We ran r2SCAN+rVV10 on orthorhombic Fe2GeSe4 (Pma2) and found that its mass per unit volume is 5.20 g/cm^3, its energy above the convex hull of competing phases is 27 meV/atom and its E_coh is 3.85 eV atom⁻¹. In experiments on Fe2GeSe4 (orthorhombic, Pnma), the density is 5.42 g/cm³ (X-ray density). We ran PBE on epsilon-NbN (P63/mmc) and found that its G-modulus is 206 GPa and its Young's modulus E is 507 GPa. When NbN (hexagonal) is measured, the Young's modulus is 480 GPa. When NbN (phase not stated) is measured, the shear modulus is 156 GPa (isotropic average). When BaMoO3 (P21/m) is calculated with r2SCAN+U, the largest local moment is 1.04 μB, the magnetic polarization J is 0.00 T and the energy gain of the FM state over the most stable alternative spin configuration is -93 meV per magnetic atom. We ran r2SCAN on monoclinic KCo2F7 (P2_1/c) and found that its computed electronic band gap is 1.0 eV. We ran HSEsol on NaBeP (P-6m2) and found that its computed electronic band gap is 1.2 eV. When tetragonal AcOs2P2 (I4/mmm) is calculated with PBE, the mass per unit volume is 11.62 g/cm^3, the energy above the convex hull of competing phases is 21 meV/atom, the E_coh is 6.23 eV atom⁻¹ and the total DOS at the Fermi energy is 0.63 per eV per atom. When bcc iron (Im-3m) is calculated with r2SCAN, the magnetization M is 2.6 Bohr magnetons per atom. Measurements on it find a saturation moment per atom of 2.22 μB (bulk). When MnVO2F4 (P1) is calculated with r2SCAN+U, the mass per unit volume is 3.65 g/cm^3. We ran HSE06 on CsRbK2O2 (Pmn21) and found that its computed smallest direct gap is 3.58 eV. We ran r2SCAN, by a search for non-collinear orders on tetragonal Sr2Mn5As4F2 (P-4m2) and found that its total magnetization from a noncollinear calculation is 2.77 μB per formula unit. We ran r2SCAN on Li2MnF6 (I4122) (remark: the magnetic order is undecided) and found that its magnetization M is 0.3 Bohr magnetons per atom. We ran r2SCAN+rVV10 on CdMnS2 (R3m) and found that its computed electronic band gap is 1.9 eV. Measurements on Mn0.5Cd0.5S (alloy) find an optical gap of 2.24 eV (powder, direct-gap plot, (αhν)^2, diffuse reflectance Tauc plot). We ran HSE06 on tetragonal KNiF2 (P4/mmm) and found that its computed electronic band gap is 2.5 eV. We ran r2SCAN on tetragonal BaMg2Pb2 (P4/nmm) and found that its volume per atom is 31 Å³ per atom. In experiments on it, the volume is 30.27 Å³/atom (diffraction). When orthorhombic MgAuIn (Pnma) is calculated with r2SCAN, the volume per atom is 21 Å³ per atom. When orthorhombic RbMnZrF7 (Cmcm) is calculated with r2SCAN+U (remark: the magnetic order is undecided), the magnetization M is 0.0 Bohr magnetons per atom.